{"compound": "silicon(IV) oxide", "space_group": "No. 122", "system": "+1% uniaxial strain along [110]", "method": "r²SCAN+D3(BJ)", "remark": "without LO-TO splitting", "highest zone-center phonon frequency [cm-1]": 1124, "measured": "unstrained SiO2 (P42/mnm): highest zone-centre phonon = 966.2 cm⁻¹ (Raman)"}
{"compound": "NbRb₃Se₄", "space_group": "No. 217", "method": "r²SCAN", "remark": "without LO-TO splitting", "highest zone-center phonon frequency [cm-1]": 308}
{"compound": "GeI₂SeSr₄", "space_group": "No. 10", "method": "optB88-vdW", "remark": "without LO-TO splitting", "highest zone-center phonon frequency [cm-1]": 169}
{"compound": "Mo2N", "space_group": "I41/amd", "method": "PBEsol", "remark": "without LO-TO splitting", "highest zone-center phonon frequency [cm-1]": 642}
{"compound": "Au₂Mn", "space_group": "No. 71", "system": "on the lattice of MnPt2", "method": "MACE-MPA-0 (machine-learned potential)", "remark": "without LO-TO splitting", "highest zone-center phonon frequency [cm-1]": 228}
{"compound": "AgAuCs₂S₄Ti", "space_group": "No. 21", "system": "at 0.5 GPa", "method": "PBEsol", "remark": "without LO-TO splitting", "highest zone-center phonon frequency [cm-1]": 405}
{"compound": "Cd₅S₂Se₃", "space_group": "No. 160", "method": "r²SCAN", "remark": "without LO-TO splitting", "highest zone-center phonon frequency [cm-1]": 289}
{"compound": "GaMg₂Zr", "space_group": "No. 139", "system": "on the lattice of ZrIn2Ga", "method": "PBEsol", "remark": "without LO-TO splitting", "highest zone-center phonon frequency [cm-1]": 297}
{"compound": "TaF4", "space_group": "I4/mmm", "system": "-2% biaxial strain in the (001) plane", "method": "LDA", "remark": "without LO-TO splitting", "highest zone-center phonon frequency [cm-1]": 662}
{"compound": "zinc monosulfide", "space_group": "No. 160", "system": "+1.5% biaxial strain in the (0001) plane", "method": "HSE06", "remark": "without LO-TO splitting", "highest zone-center phonon frequency [cm-1]": 334, "measured": "unstrained ZnS (F-43m): highest zone-centre phonon = 278 cm⁻¹ (at 16 K, by Raman scattering)"}
{"compound": "PdSbV₆", "space_group": "No. 200", "method": "PBEsol", "remark": "without LO-TO splitting", "highest zone-center phonon frequency [cm-1]": 265}
{"compound": "ClLa₃O₄", "space_group": "No. 123", "method": "PBEsol", "remark": "without LO-TO splitting", "highest zone-center phonon frequency [cm-1]": 522}
{"compound": "BaCaSe₂", "space_group": "No. 194", "method": "HSE06", "remark": "without LO-TO splitting", "highest zone-center phonon frequency [cm-1]": 243}
{"compound": "KO₃Ti", "space_group": "No. 12", "method": "r²SCAN", "remark": "without LO-TO splitting", "highest zone-center phonon frequency [cm-1]": 902}
{"compound": "Hf2RuAu", "space_group": "Fm-3m", "method": "SevenNet-l3i5 (machine-learned potential)", "remark": "without LO-TO splitting", "highest zone-center phonon frequency [cm-1]": 105}
{"compound": "AlIr₃Si₂", "space_group": "No. 123", "method": "HSE06", "remark": "without LO-TO splitting", "highest zone-center phonon frequency [cm-1]": 456}
{"compound": "Fe₂InMoN", "space_group": "No. 123", "method": "SevenNet-l3i5 (machine-learned potential)", "remark": "without LO-TO splitting", "highest zone-center phonon frequency [cm-1]": 415}
{"compound": "Hf5Pd", "space_group": "P4/mmm", "method": "r²SCAN", "remark": "without LO-TO splitting", "highest zone-center phonon frequency [cm-1]": 145}
{"compound": "Sc2As", "space_group": "P4/nmm", "method": "r²SCAN", "remark": "without LO-TO splitting", "highest zone-center phonon frequency [cm-1]": 303}
{"compound": "molybdenum(VI) sulfide", "space_group": "No. 74", "system": "+2% biaxial strain in the (001) plane", "method": "PBEsol", "remark": "without LO-TO splitting", "highest zone-center phonon frequency [cm-1]": 457}
{"compound": "AsClSe", "space_group": "No. 156", "method": "rev-vdW-DF2", "remark": "without LO-TO splitting", "highest zone-center phonon frequency [cm-1]": 272}
{"compound": "Sn3Si7", "space_group": "I-4m2", "system": "-1% biaxial strain in the (001) plane", "method": "r²SCAN", "remark": "without LO-TO splitting", "highest zone-center phonon frequency [cm-1]": 474}
{"compound": "Nb₆RuSn", "space_group": "No. 200", "method": "PET-MAD-S 1.6 (machine-learned potential)", "remark": "without LO-TO splitting", "highest zone-center phonon frequency [cm-1]": 244}
{"compound": "Se₄SnZn₃", "space_group": "No. 121", "method": "PET-OMat-S (machine-learned potential)", "remark": "without LO-TO splitting", "highest zone-center phonon frequency [cm-1]": 199}
{"compound": "C₃Nb₄V₂", "space_group": "No. 157", "method": "SevenNet-l3i5 (machine-learned potential)", "remark": "without LO-TO splitting", "highest zone-center phonon frequency [cm-1]": 619}
{"compound": "LiHfPtGa", "space_group": "F-43m", "method": "HSE06", "remark": "without LO-TO splitting", "highest zone-center phonon frequency [cm-1]": 394}
{"compound": "ferroelectric orthorhombic hafnium(IV) oxide", "method": "PBEsol", "remark": "without LO-TO splitting", "highest zone-center phonon frequency [cm-1]": 736, "measured": "HfO2 (monoclinic, P21/c): highest zone-centre phonon = 774 cm⁻¹ (highest Raman-active mode, Raman spectroscopy)"}
{"compound": "K₂LaO₄Y", "space_group": "No. 10", "method": "PBEsol", "remark": "without LO-TO splitting", "highest zone-center phonon frequency [cm-1]": 479}
{"compound": "LiSr2AgO4", "space_group": "P4/mmm", "system": "-3% uniaxial strain along [001]", "method": "rVV10", "remark": "without LO-TO splitting", "highest zone-center phonon frequency [cm-1]": 536}
{"compound": "Ag2CdZrS4", "space_group": "I-42m", "system": "-1.5% biaxial strain in the (100) plane", "method": "vdW-DF-C09", "remark": "doubtful: this method may have relaxed the cell to another structure than the given one; without LO-TO splitting", "highest zone-center phonon frequency [cm-1]": 363}
{"compound": "Ni8Sn", "space_group": "I4/mmm", "system": "+3% biaxial strain in the (001) plane", "method": "PBEsol", "remark": "without LO-TO splitting", "highest zone-center phonon frequency [cm-1]": 263}
{"compound": "BCl", "space_group": "No. 137", "system": "at 2 GPa", "method": "PET-OMat-S+D3(BJ) (machine-learned potential)", "remark": "without LO-TO splitting", "highest zone-center phonon frequency [cm-1]": 1405, "measured": "BCl (P42/nmc) at ambient pressure: highest zone-centre phonon = 1302 cm⁻¹ (Raman and infrared spectroscopy)"}